Computed values

NiCu2Zn (space group P4/mmm), +1.6% uniaxial strain along [110]; optB88-vdW; density of states within about 0.2 eV of the Fermi energy: 0.279 states/eV per atom; Fermi-surface average of vF: 6.502 10⁵ m/s
HfGeSi2O8 (space group Pm); SevenNet-0 (machine-learned potential); bulk modulus B0: 247 GPa
cristobalite-type BAsO4 (space group I-4); PBEsol (remark: without LO-TO splitting); top zone-centre optical mode: 941 cm^-1
Pb3Sn5 (space group C222); r2SCAN; density of states within about 0.2 eV of the Fermi energy: 0.486 states/eV per atom
GeSn2C2 (space group R3m); rVV10; formation energy from the elements: 0.68 eV per atom
InGa2Al3P6 (space group P31m); r2SCAN; transverse elastic wave velocity in the polycrystal: 3.795 km/s; θD from the mean sound velocity: 453.6 K
KMgSb (space group P4/nmm), -4.5% biaxial strain in the (110) plane; LDA; a-axis lattice constant: 4.685 Å; length of lattice vector c: 7.686 Å; crystal density: 3.655 g/cc; ⟨dNN⟩: 3.017 Å; shortest Mg nearest-neighbour distance: 2.845 Å; first-shell Mg bond distance (max.): 2.845 Å [experimental value: unstrained KMgSb (P4/nmm): a = 4.812, c = 8.202 Å (diffraction)]
ordered Ge0.5Si0.5O2 (space group Cmmm); HSE03; computed band-gap energy: 4.38 eV
Sc3Si6N11 (space group P4bm), on the lattice of Y3Si6N11; r2SCANh; computed band-gap energy: 3.56 eV
cubic calcium titanium oxide, started as Pm-3m; PBE; E − E(Cmcm): 53.07 meV per atom
ordered Sn1.5Ge0.5SiN4 (space group Pm), at 4 GPa; r2SCAN (remark: doubtful); hole effective mass (harmonic mean over directions): 1.573 m0
InGaSb2 (space group P3m1), -2% biaxial strain in the (0001) plane; WC; lowest q = 0 optical phonon frequency ν_opt (minus sign if imaginary): 28.38 cm^-1